Ag-Sn compound Ag5Sn [#189], +2% biaxial strain in the (0001) plane, other dimensions held
functional: r2SCAN
remark: without LO-TO splitting
highest phonon wavenumber at q = 0 (without LO–TO splitting): 143 1/cm

cadmium telluride CdTe
functional: r2SCAN
remark: without LO-TO splitting
highest phonon wavenumber at q = 0 (without LO–TO splitting): 136 1/cm
lab value: highest zone-centre phonon 141 cm⁻¹ (Raman scattering)

Ca2Pb3O8 [C2/m]
functional: PBEsol
remark: without LO-TO splitting
highest phonon wavenumber at q = 0 (without LO–TO splitting): 541 1/cm

magnesium lanthanum yttrium nitride MgLa2YN [#123]
functional: PBEsol
remark: without LO-TO splitting
highest phonon wavenumber at q = 0 (without LO–TO splitting): 338 1/cm

W-Ir-Co compound W2IrCo [#139]
functional: PBEsol
remark: without LO-TO splitting
highest phonon wavenumber at q = 0 (without LO–TO splitting): 237 1/cm

Nb-Ni compound Nb2Ni3 [#71]
functional: MACE-MPA-0 (machine-learned potential)
remark: without LO-TO splitting
highest phonon wavenumber at q = 0 (without LO–TO splitting): 201 1/cm

V3S5Se [#8]
functional: r2SCAN+rVV10
remark: without LO-TO splitting
highest phonon wavenumber at q = 0 (without LO–TO splitting): 454 1/cm

W [Pm-3n], +2.4% biaxial strain in the (110) plane
functional: r2SCAN
remark: without LO-TO splitting
highest phonon wavenumber at q = 0 (without LO–TO splitting): 238 1/cm